Simulation summary

Q: What does HSE12 give for ZnGaAlSeTe3 in P1?
A: The volume is 29.3 Å³/atom.

Q: What does HSE06 give for TaRuC in P-62m?
A: The density of states within about 0.2 eV of the Fermi level is 0.424 states/eV per atom.

Q: What does PBEsol give for RuNi2Si3 in P4/mmm?
A: The density of states within about 0.2 eV of the Fermi level is 0.283 states/eV per atom, the shear modulus (Hill average) is 62.67 GPa, the Young's modulus (Hill average) is 171.8 GPa, the elastic constant C11 is 317.8 GPa, the elastic constant C12 is 188.0 GPa and the elastic constant C13 is 159.6 GPa.

Task: estimate the r2SCAN result for La4SeS3Cl4 in Pm.
Answer: static dielectric constant 20.3

Task: estimate the OFR2 result for β-molybdenum digermanide in I4/mmm (-0.8% uniaxial strain along [001]).
Answer: density of states within about 0.2 eV of the Fermi level 0.181 states/eV per atom, mean Fermi velocity 4.000 10⁵ m/s, energy relative to the unstrained cell 0.896 meV/atom and uniaxial stress, positive in tension -2.714 GPa

Task: estimate the sX-LDA result for PbBi2S4 in R-3m.
Answer: calculated smallest direct gap 1.025 eV

Task: estimate the r²SCAN+rVV10 result for Sn6As5P in Cm.
Answer: mean distance from P to its 3 nearest neighbours 2.561 Å and mean distance from As to its 3 nearest neighbours 2.652 Å

Q: What does N12 give for CuCoS2 in P21/m?
A: The hole mass (harmonic mean over directions) is 1.396 m_e and the highest zone-centre vibration of the computed cell is 446.6 cm⁻¹.

Experimentally, AuCd (Pm-3m) has a volume of 18.30 Å³/atom (diffraction).
Task: estimate the PBEsol result for AuCd in Pnma.
Answer: volume 18.1 Å³/atom

Q: What does HSE06 give for Ba2MgF6 in I4/mmm?
A: The calculated band gap is 9.02 eV.

Task: estimate the PET-OMat-S (machine-learned potential) result for In7Sn2 in P-31m (+0.8% biaxial strain in the (11-20) plane).
Answer: energy relative to the unstrained cell -0.096 meV/atom and mean in-plane stress, positive in tension -0.041 GPa

Task: estimate the PBEsol+D3(BJ) result for lithium oxide in P42/mnm (-0.75% uniaxial strain along [100]).
Answer: energy relative to the unstrained cell -0.016 meV/atom and uniaxial stress, positive in tension -0.009 GPa

Task: estimate the r2SCAN result for Rh2ZnAl in Fm-3m (+2% uniaxial strain along [001]) (remark: without LO-TO splitting).
Answer: highest zone-center phonon frequency 301 cm-1

Q: What does HSE06 give for ZrVO4 in Pc?
A: The formation energy is -3.07 eV/atom.

Q: What does r2SCAN give for AuPt2Zn in I-4m2 (-2% biaxial strain in the (001) plane)?
A: The lowest optical phonon at the zone centre (negative if imaginary) is 82.26 cm⁻¹.

Q: What does LDA give for Mg2Cd2Zn2Se5S in C2 (remark: doubtful: it includes the strain energy of another functional's geometry)?
A: The formation energy is -0.83 eV/atom.

Task: estimate the r²SCAN+D3(BJ) result for NbMoSSe3 in P3m1.
Answer: volume 20.6 Å³/atom

Q: What does rSCAN give for BaPt3Cu2 in P6/mmm?
A: The density of states within about 0.2 eV of the Fermi level is 0.418 states/eV per atom.

Task: estimate the WC result for Ag2Sb in Fm-3m.
Answer: density of states within about 0.2 eV of the Fermi level 0.387 states/eV per atom and mean Fermi velocity 8.941 10⁵ m/s

Task: estimate the PBEsol+D3 result for LiInO2 in R-3m.
Answer: mean electron effective mass 0.31 m_e

Task: estimate the r2SCAN result for RbNaMgO2 in C2/c (at 10 GPa).
Answer: lattice constant a 6.429 Å, lattice constant b 9.664 Å, lattice constant c 5.298 Å, density 3.937 g/cm³, mean distance to the nearest neighbour 2.147 Å and shortest distance from Mg to its first shell of neighbours 1.920 Å

Q: What does HSE06 give for Ca2Co2BSi in Immm (-3% biaxial strain in the (100) plane, other dimensions held)?
A: The lowest optical phonon at the zone centre (negative if imaginary) is 109.6 cm⁻¹.

Q: What does PBEsol give for Y2HfZrN2O4 in C2?
A: The transverse speed of sound in a polycrystal is 3.580 km/s and the elastic Debye temperature is 505.9 K.

As measured, PbHfO3 (perovskite, Pbam) has a band gap of 3.4 eV (optical measurement).
Q: What does DD-r²SCANH give for lead hafnate in Ima2?
A: The calculated smallest direct gap is 4.090 eV.

Task: estimate the r²SCAN+rVV10 result for CaMnF6 in R-3 (+1% biaxial strain in the (0001) plane) (remark: doubtful: it relaxed to a cell whose proportions differ from the given one's by over 8%).
Answer: volume 13.2 Å³/atom

Task: estimate the rev-vdW-DF2 result for Sc2IrPd in P4/mmm.
Answer: calculated band gap 0.00 eV

Q: What does MS-B86bl give for Pt3S4Te2 in C2/m (remark: doubtful: it includes the strain energy of another functional's geometry)?
A: The formation energy is -0.28 eV/atom.

Q: What does SevenNet-0 (machine-learned potential) give for Ga2NP in R3m (+3% biaxial strain in the (0001) plane) (remark: without LO-TO splitting)?
A: The highest zone-center phonon frequency is 488 cm-1.

Task: estimate the r²SCAN+rVV10 result for ScMgAlO4 in R3m (remark: doubtful: it includes the strain energy of another functional's geometry).
Answer: formation energy -3.44 eV/atom

Task: estimate the SOGGA result for Ga5N2As3 in Imm2.
Answer: formation energy -0.20 eV/atom

In the lab, Cs2AgBiBr6 (Fm-3m) shows a smallest direct gap of 2.5 eV (film, optical absorption).
Task: estimate the r2SCAN result for elpasolite cesium silver bismuth bromide (at 4 GPa).
Answer: calculated smallest direct gap 2.713 eV

Q: What does PBEsol+DMFT give for VMoWS4 in Cm (remark: not the ground state)?
A: The largest lasting moment of a d shell in the paramagnet is 2.716 μB and the largest instantaneous moment of a d shell is 2.950 μB.